First-principles data

Formula  Symmetry  System  Theory  Remark  Result  expt.
cubic HgMn₃Te₄  P4̄3m  at 2 GPa  GGA-PBE  -  theoretical band gap 0.00 eV  -
trigonal AsB₃NP  P3m1  -  PET-MAD-S 1.6 (machine-learned potential)  -  average volume per atom 10.5 Å³/atom  -
Ca4SnPbO8  P2/m  -1% biaxial strain in the (100) plane  r²SCAN  -  cell parameter a 5.843 angstrom; b-axis length 3.300 angstrom; lattice constant c 9.674 angstrom; ρ_calc 5.468 g/cm³; average nearest-neighbor distance ⟨d_NN⟩ 2.186 angstrom; shortest bond length from O to its first coordination sphere 2.025 angstrom  -
trigonal ordered Hg₀.₂₅Zn₀.₇₅S  P3m1  -  SevenNet-0 (machine-learned potential)  -  ΔE_f -0.61 eV atom⁻¹  -
rhombohedral AuO₂Tl  R3̄m  -  r2SCAN+rVV10  -  average volume per atom 14.3 Å³/atom  -
trigonal GeN₂Zn  P3m1  -  PET-OMat-S (machine-learned potential)  -  E − E(Pna21) 182.7 meV/atom  -
Li2ZrMoO6  R3  -  GGA-PBE  -  direction-averaged hole mass m_h (harmonic mean) 2.115 m0  -
tetragonal O₆SW  P4mm  -  r²SCAN  doubtful  direction-averaged hole mass m_h (harmonic mean) 1.430 m0  -
rhombohedral ordered Hg₀.₅Zn₀.₅Se₀.₅Te₀.₅  R3m  -  HSE03  -  theoretical min. direct gap 0.335 eV  -
rhombohedral ordered W₀.₂₅Mo₀.₇₅O₂  R3̄  -  GGA-PBEsol  -  average volume per atom 10.3 Å³/atom  -
ordered WS₁.₅Se₀.₅  -  atomically thin sheet  r²SCAN  -  theoretical band gap 1.86 eV  -
1T-Se₂Sn  -  under uniaxial strain of +0.75% in the [112̄0] direction  revPBE+D3(BJ)  -  average volume per atom 24.9 Å³/atom  unstrained Se2Sn (P-3m1): volume 25.74 Å³/atom (diffraction)
wurtzite GaAs  P63mc  -  GFN1-xTB (tight binding)  -  polycrystalline shear modulus in the Voigt-Reuss-Hill approximation 30.06 GPa; VRH Young's modulus 76.48 GPa; relative energy vs. the sphalerite-type polymorph 4.75 meV/atom  GaAs (F-43m): shear modulus 46.6 GPa, Young's modulus 116 GPa
TiO2  Fd-3m  -2.25% biaxial strain in the (110) plane  PET-OMAD-S (machine-learned potential)  -  average volume per atom 23.7 Å³/atom  unstrained TiO2 (P42/mnm): volume 10.39 Å³/atom (diffraction)
trigonal BiCd₂PTe₆  P31m  -  MS2  -  density of electronic states g(E) within roughly 0.2 eV on either side of the Fermi level 0.429 states/eV per atom  -
trigonal BiTe  P3̄m1  +2.4% biaxial strain parallel to (0001), zero out-of-plane strain  PBE+D3(BJ)  -  average nearest-neighbor distance ⟨d_NN⟩ 3.133 angstrom; shortest bond length from Te to its first coordination sphere 3.103 angstrom; largest Te–ligand distance in the first coordination shell 3.292 angstrom  -
marcasite-type RuSb₂  Pnnm  ε_biax = +1.5% in the (100) plane  GGA-PBE  -  E(ε) − E(0) 6.089 meV/atom; average in-plane normal stress (+ tensile, − compressive) 2.853 GPa  -
monoclinic Fe₃Pd  C2/m  -  MACE-MPA-0 (machine-learned potential)  -  lowest zone-center optical phonon frequency (negative if imaginary) 82.23 cm^-1  -
rhombohedral BrMn₂N  R3̄m  -  GGA-PBE  not the ground state  ΔE_f -0.06 eV atom⁻¹  -
VSe2  P-3m1  -  PBE+D3(BJ)  not the ground state  c12 12.05 GPa; c13 18.00 GPa; c33 47.96 GPa; c44 24.35 GPa; largest local spin magnetic moment μ_spin 0.516 Bohr magnetons; VRH Poisson's ratio 0.172  -
monoclinic PdPtSe₂Te₂  Pm  at 1 GPa  r²SCAN  -  density of electronic states g(E) within roughly 0.2 eV on either side of the Fermi level 0.384 states/eV per atom  -
triclinic Br₂Cl₆TaY  P1  under uniaxial strain of +0.5% in the [001] direction  PBE+D3(BJ)  -  electron band mass 2.25 m0  -
hexagonal BrMoP  P6̄m2  -  rVV10  -  density of electronic states g(E) within roughly 0.2 eV on either side of the Fermi level 1.104 states/eV per atom  -
Ta2MoVC4  R-3m  +1% biaxial strain in the (0001) plane  r²SCAN  -  theoretical band gap 0.00 eV  -
rhombohedral PbSe₃Sn  R3m  -  PET-MAD-S 1.6 (machine-learned potential)  doubtful: it includes the strain energy of another functional's geometry  ΔE_f -0.42 eV atom⁻¹  -
orthorhombic Cu₂MnSn  Ama2  under uniaxial strain of +0.5% in the [100] direction  PET-OMat-S (machine-learned potential)  not the ground state  E(ε) − E(0) 0.143 meV/atom; σ (uniaxial, tension positive) 0.614 GPa  -
orthorhombic CaCoSb  Pmc2₁  -  GGA-PBE  -  cell parameter a 4.495 angstrom; b-axis length 7.440 angstrom; lattice constant c 7.418 angstrom  -
rhombohedral BeMgSe₂  R3̄m  -  GGA-PBEsol  -  ΔE_f -0.75 eV atom⁻¹  -
trigonal ordered InTe₀.₂₅Se₀.₅S₀.₂₅  P3m1  -  SevenNet-l3i5+D3(BJ) (machine-learned potential)  -  polycrystalline shear modulus in the Voigt-Reuss-Hill approximation 9.89 GPa; VRH Young's modulus 26.32 GPa; c11 53.38 GPa; c12 26.81 GPa; c13 14.43 GPa; c33 29.97 GPa  -
trigonal Pt₂S₆Sn  P3̄m1  -  LDA  -  theoretical band gap 0.18 eV  -
B2 CoFe  Pm3̄m  -  GGA-PBE  -  ΔE_f -0.06 eV atom⁻¹  -
InAl5N6  Cm  -1.5% uniaxial strain along [100]  GGA-PBEsol  -  largest N–ligand distance in the first coordination shell 2.139 angstrom; mean lateral strain ε_lat 0.408 %  -